Simulation summary

Within r2SCAN+D3(BJ), TiTe2Se [P21/m] is found to have a mean distance from Se to its 3 nearest neighbours of 2.612 Å and a mean distance from Te to its 3 nearest neighbours of 2.832 Å. Within r2SCAN+D3(BJ), Ga6Se5S [P3m1] (under uniaxial strain of +0.8% in the [1-100] direction) is found to have a mean transverse strain of -0.195 %. NbPd2 [Immm] was studied in DFT-LDA, where its density of states within about 0.2 eV of the Fermi level equals 0.591 states/eV per atom and its mean Fermi velocity equals 5.753 10⁵ m/s. NaAgCdSnO4 [I-4] was studied in vdW-DF3-opt1, where its volume equals 16 Å³/atom. Ca2ThS4 [Cmmm] (-4.5% uniaxial strain along [001]) was studied in DFT (PBEsol), where its volume equals 26 Å³/atom. Within DFT (PBEsol), wurtzite AlP [P63mc] (at 3 GPa) is found to have a volume of 20 Å³/atom. Cr2MoSi [Ama2] was studied in DFT-LDA, where its volume equals 12 Å³/atom. tin monoselenide (SnSe) [P3m1] (at the lattice parameters of SnS) was studied in DFT-LDA (remark: doubtful: it relaxed to a cell whose proportions differ from the given one's by over 8%), where its theoretical band gap equals 0.0 eV. Measurements on unstrained SnSe (Pnma) find a band gap of 0.91 eV (300 K, optical absorption edge).